Sr4Bi3 (I-43d), +2.4% uniaxial strain along [111] / DFT-PBE / elastic strain energy 1.725 meV per atom / uniaxial stress (tension positive) 0.630 GPa
rhombohedral B₅NP₂As₂ (No. 160) / PET-OMAD-S (machine-learned potential) / VRH shear modulus G 85.66 GPa / Young's modulus (Voigt–Reuss–Hill average) 218.7 GPa / elastic tensor component C11 257.6 GPa / elastic tensor component C12 156.3 GPa / elastic tensor component C13 59.25 GPa / elastic tensor component C33 406.5 GPa
tetragonal CsPbI₃, +1% (001) biaxial strain / DFT-PBE / a 8.927 Å / lattice parameter c 6.479 Å / density 4.636 g cm⁻³ / average nearest-neighbour interatomic distance 3.400 Å / shortest bond length from I to its first coordination sphere 3.240 Å / distance from iodine to the furthest atom in its first coordination sphere 3.249 Å; vs measured: unstrained CsPbI3 (β, tetragonal perovskite, P4/mbm): a = 8.827, c = 6.299 Å (high-temperature phase)
monoclinic Pt₅RuGe₂Si (No. 6), +1% (100) biaxial strain / DFT-r2SCAN / density of states within about 0.2 eV of the Fermi energy 0.487 states/eV per atom
ScGa3O6 (R3), +0.75% uniaxial strain along [11-20] / DFT-PBE / average volume per atom 10.5 Å^3/atom
c-ZrO₂, at a pressure of 6 GPa / DFT-PBE / a 5.075 Å / density 6.262 g cm⁻³ / average nearest-neighbour interatomic distance 2.197 Å / shortest bond length from Zr to its first coordination sphere 2.197 Å / distance from zirconium to the furthest atom in its first coordination sphere 2.197 Å / volume change -2.385 %; vs measured: ZrO2 (cubic, Fm-3m) at ambient pressure: density = 5.9 g/cm³ (stabilised with CaO); ZrO2 (fluorite, Fm-3m) at ambient pressure: a = 5.07 Å
NiO, isolated sheet / DFT-PBEsol / density of states within about 0.4 eV of the Fermi energy 0.933 states/eV per atom / spin polarisation near the Fermi level -50.13 % / largest local spin magnetic moment μ_spin 0.916 μ_B
tetragonal ZrNb₄N₅ (No. 139) / DFT (LDA) / density of states within about 0.2 eV of the Fermi energy 0.397 states/eV per atom
cinnabar HgTe, +1% (0001) biaxial strain / GW (G₀W₀@PBE) / theoretical energy band gap 1.25 eV; vs measured: unstrained HgTe (phase not stated): band gap = 0.0 eV (zero-gap material)
orthorhombic FeCoPtNi (No. 47), +2% (001) biaxial strain / DFT-PBE / density of states within about 0.2 eV of the Fermi energy 0.763 states/eV per atom / mean magnitude of the group velocity on the Fermi surface 3.513 10⁵ m/s / spin polarisation near the Fermi level -55.50 % / largest local spin magnetic moment μ_spin 2.929 μ_B / elastic strain energy 8.931 meV per atom / mean in-plane stress σ_∥ (positive = tensile) 5.627 GPa
orthorhombic W₂Ta (No. 69) / PET-MAD-S 1.6 (machine-learned potential) (remark: without LO-TO splitting) / maximum zone-center phonon frequency (no LO-TO splitting) 167 cm-1
AgCuAl2S4 (I-4) / PET-MAD-S 1.6 (machine-learned potential) / average volume per atom 19.8 Å^3/atom
chalcopyrite AgAlSe2 (I-42d), +3% biaxial strain in the (110) plane / PET-MAD-S 1.6 (machine-learned potential) (remark: without LO-TO splitting) / maximum zone-center phonon frequency (no LO-TO splitting) 341 cm-1
rhombohedral BaHfPBi (No. 160) / PET-MAD-S 1.6 (machine-learned potential) / elastic tensor component C44 50.10 GPa / ν_VRH 0.233 / longitudinal sound velocity v_l (polycrystalline) 3.621 km s⁻¹ / polycrystalline transverse sound velocity 2.137 km s⁻¹ / Θ_D (elastic) 230.2 K
trigonal TiMoN₂ (No. 164) / PBE+SOC / mean magnitude of the group velocity on the Fermi surface 3.521 10⁵ m/s
orthorhombic InNbO₄ (No. 65) / MACE-MPA-0 (machine-learned potential) (remark: without LO-TO splitting) / maximum zone-center phonon frequency (no LO-TO splitting) 736 cm-1; vs measured: InNbO4 (P2/c): highest zone-centre phonon = 817 cm⁻¹ (powder, Raman spectroscopy)